First-principles data

We ran GGA-PBEsol on the (100) facet of TiCuGeSi (P4/nmm) (film thickness 7.2 Å) and found that its γ_surf is 2.1 J m-2.

When Eu2Zn3In (Cm) is calculated with GGA-PBEsol (remark: doubtful), the electronic density of states near the Fermi level (within about 0.4 eV) is 2.258 states/eV per atom.

We ran SCAN+rVV10 on Se incorporated on the As sublattice (site 3 of 3) in Al6P2As3Sb (P3m1) (substitution level 1/12) (remark: doubtful: it includes the strain energy of another functional's geometry) and found that its substitution energy E_sub is 0.6 eV.

We ran PET-OMat-S (machine-learned potential) on a neutral vacancy on the Y sublattice in Y2ScCu3 (P4/mmm) (24-atom simulation cell, with respect to the elemental phases) and found that its defect formation energy is 2.0 eV.

When Hg incorporated on the Zn sublattice in Mg3Sc2Au2Zn (P-4m2) (substitution level 1/4) is calculated with rVV10, the electronic density of states near the Fermi level (within about 0.4 eV) is 0.528 states/eV per atom.

We ran HSE on Nb incorporated on the Hf sublattice (site 1 of 2) in Hf2WTiO8 (Pm) (substitution level 1/4) (remark: doubtful) and found that its substitution energy E_sub is 3.0 eV.

When the (100) surface of Au2In2Bi (Cmc21) (8.6 Å film) is calculated with r2SCAN+SOC (remark: doubtful: it includes the strain energy of another functional's geometry), the γ_surf is 0.6 J m-2.

We ran LDA on a neutral C vacancy in a sheet of CoC4N2H4Cl2 (26-atom cell) and found that its net magnetic moment of the simulation cell (spin only) is 6 Bohr magnetons and its maximum spin magnetic moment on a single atom is 2.501 Bohr magnetons.

When the (100) surface of Nb2CuSi2 (Immm) (7.3 Å film) is calculated with r²SCAN, the work function is 4.3 eV.

When Fe incorporated on the Ag sublattice in L12 Pt3Ag (Pm-3m) (substitution level 1/8) is calculated with AM05 (remark: doubtful: it includes the strain energy of another functional's geometry), the substitution energy E_sub is -0.8 eV.

When the (11-20) facet of CoAuIn3 (P3m1) (film thickness 6.7 Å) is calculated with r²SCAN, the γ_surf is 0.9 J m-2.

When Si incorporated on the In sublattice (site 3 of 3) in In3GaSe4 (P-1) (substitution level 1/12) is calculated with SCAN+rVV10 (remark: doubtful: it includes the strain energy of another functional's geometry), the substitution energy E_sub is 1.7 eV.

We ran rev-vdW-DF2 on neutral Ra on the Zr site in Ra2ZrSnO6 (Fm-3m) (40-atom simulation cell, with respect to the elemental phases) (remark: doubtful: it includes the strain energy of another functional's geometry) and found that its defect formation energy is 11.1 eV.

When Se incorporated on the Sb sublattice (site 3 of 4) in InAl5As2Sb4 (P3m1) (substitution level 1/12) is calculated with r²SCAN (remark: doubtful), the substitution energy E_sub is -0.1 eV.

We ran GGA-PBEsol on the (100) facet of Fe2NiAs (I4/mmm) (film thickness 7.0 Å) and found that its work function is 4.5 eV.

We ran r²SCAN on the (100) facet of WPt4Cu3 (I4/mmm) (film thickness 5.8 Å) and found that its work function is 5.2 eV.

When Rb incorporated on the Cs sublattice in CsK2Au3Sb2 (R-3m) (substitution level 1/4) is calculated with HSE, the computed widest DOS gap near the Fermi level EF is 1.455 eV and the computed energy gap between occupied and unoccupied states is 1.455 eV.

When Ti3W4 (R-3m) is calculated with HSE12s, the electronic density of states near the Fermi level (within about 0.2 eV) is 0.662 states/eV per atom.

We ran r²SCAN on neutral Ga on the Pd site in Y2Pt3PdGa2 (P3m1) (32-atom simulation cell, with respect to the elemental phases) and found that its defect formation energy is 0.5 eV.

When Cr incorporated on the Nb sublattice in A15 Nb3Pt (Pm-3n) (substitution level 1/24) is calculated with r²SCAN, the lattice parameter a is 5.160 Å, the average distance from the impurity site to the 14 nearest atoms is 2.981 Å and the relative variation of the volume per atom is -0.627 %.

When the (100) surface of Ti2Cu3Al (Cmmm) (8.3 Å film) is calculated with BEEF-vdW, the work function is 4.4 eV.

We ran r²SCAN on S incorporated on the N sublattice in Sr3NBi (Pm-3m) (substitution level 1/7) and found that its computed widest DOS gap near the Fermi level EF is 0.852 eV and its computed energy gap between occupied and unoccupied states is 0.000 eV. Experiment gives undoped Sr3NBi (Pm-3m) a band gap of 0.89 eV (powder, diffuse reflectance).

We ran GGA-PBEsol on Sr2Pd3AsP2 (Immm) and found that its electronic density of states near the Fermi level (within about 0.4 eV) is 0.392 states/eV per atom.

We ran r2SCAN+SOC on the (11-20) facet of TiPd4Al3 (R-3m) (film thickness 8.7 Å) and found that its work function is 4.6 eV.